Computed values

We ran HSE06 on SrLiSi [P63/mmc] and found that its volume is 25 Å^3/atom.
We ran rVV10 on β-HgI2 (pressurized to 1 GPa) and found that its volume is 37 Å^3/atom. When HgI2 (Cmc21) at ambient pressure is measured, the volume is 40.75 Å³/atom (diffraction).
When Cd2Hg3STe4 [Cm] (ε_[010] = -0.8%, uniaxial) is calculated with PBEsol, the volume is 32 Å^3/atom.
When Sb4Se4TeS [P2/m] (-1.5% isotropic strain within the (001) plane) is calculated with HSE06+D3(BJ), the volume is 25 Å^3/atom.
When SbGaTe3 [P21/m] is calculated with r2SCAN+D3(BJ), the volume is 32 Å^3/atom.
When YPt2Cu [P4/mmm] is calculated with N12, the volume is 16 Å^3/atom.
When Ag3BiTe4 [I4/mmm] is calculated with PET-OMat-S (machine-learned potential), the volume is 28 Å^3/atom.
When HfV2C2 [R-3m] is calculated with HSE06, the volume is 11 Å^3/atom.
We ran MACE-MPA-0 (machine-learned potential) on Cu2SiS3 [Imm2] (-2.25% biaxial strain in the (010) plane) and found that its volume is 17 Å^3/atom.
When Ti2AlC [R-3m] (-0.5% isotropic strain within the (11-20) plane) is calculated with PET-OMat-S (machine-learned potential), the volume is 14 Å^3/atom.
When ZnCdHg2SeTe3 [Pmm2] is calculated with r2SCAN-L, the volume is 32 Å^3/atom.
When MgIn2Se4 [P-42m] is calculated with LDA, the volume is 27 Å^3/atom.
When MgCdVO4 [Cm] is calculated with MACE-MPA-0 (machine-learned potential), the volume is 13 Å^3/atom.
We ran EAM (force field) on CoPd7 [Fm-3m] and found that its volume is 14 Å^3/atom.
We ran HSE06 on Zr3In2Si [P4/mmm] and found that its volume is 20 Å^3/atom.
When GaNbO4 [Cmcm] is calculated with r2SCAN, the volume is 13 Å^3/atom. In the lab, GaNbO4 (C2) shows a volume of 12.59 Å³/atom (diffraction).
We ran PBEsol on MnP-type ZrTe [Pnma] and found that its volume is 24 Å^3/atom. In the lab, it shows a volume of 24.20 Å³/atom (293 K, diffraction).
When NbVRu [I4mm] is calculated with r2SCAN, the volume is 15 Å^3/atom.
When TiV3C2P2 [P3m1] is calculated with vdW-DF-cx, the volume is 11 Å^3/atom.
When LiAg2NbS4 [P-42m] is calculated with HSE06, the volume is 28 Å^3/atom.
We ran HSE06+D3 on ε-InSe (ε_[0001] = +2.4%, uniaxial) and found that its volume is 31 Å^3/atom.
We ran PBEsol on Pb4ZnS3Se2 [I4mm] and found that its volume is 25 Å^3/atom.
When ZrIn2Ga [I4/mmm] (at 1.5 GPa) is calculated with r2SCAN-L, the volume is 20 Å^3/atom.
When hexagonal FeGe [P6/mmm] (ε_[1-100] = -3.6%, uniaxial) is calculated with PET-OMat-S (machine-learned potential), the volume is 14 Å^3/atom. In experiments on unstrained FeGe (P213), the volume is 12.89 Å³/atom (diffraction).
We ran HSE06 on Cd3ZnS3Se [Pm] and found that its volume is 25 Å^3/atom.
When Mg4N2ClI [R-3m] is calculated with r2SCAN, the volume is 16 Å^3/atom.
We ran MACE-MPA-0 (machine-learned potential) on Sr2LaFe2RuO9 [P-3m1] and found that its volume is 12 Å^3/atom.
We ran r2SCAN+rVV10 on PdGe2 [Pnnm] and found that its volume is 17 Å^3/atom.
When Ga3InAs2Sb2 [Pmm2] is calculated with r2SCAN, the volume is 27 Å^3/atom.
We ran r2SCAN on ScTiCo2 [Cmmm] (remark: doubtful) and found that its volume is 14 Å^3/atom.
We ran rVV10 on HfSn2S4Se2 [Cm] (-2.4% isotropic strain within the (001) plane) and found that its volume is 24 Å^3/atom.
We ran rVV10 on ZrPt2S2Te4 [P3m1] (pressurized to 1 GPa) and found that its volume is 25 Å^3/atom.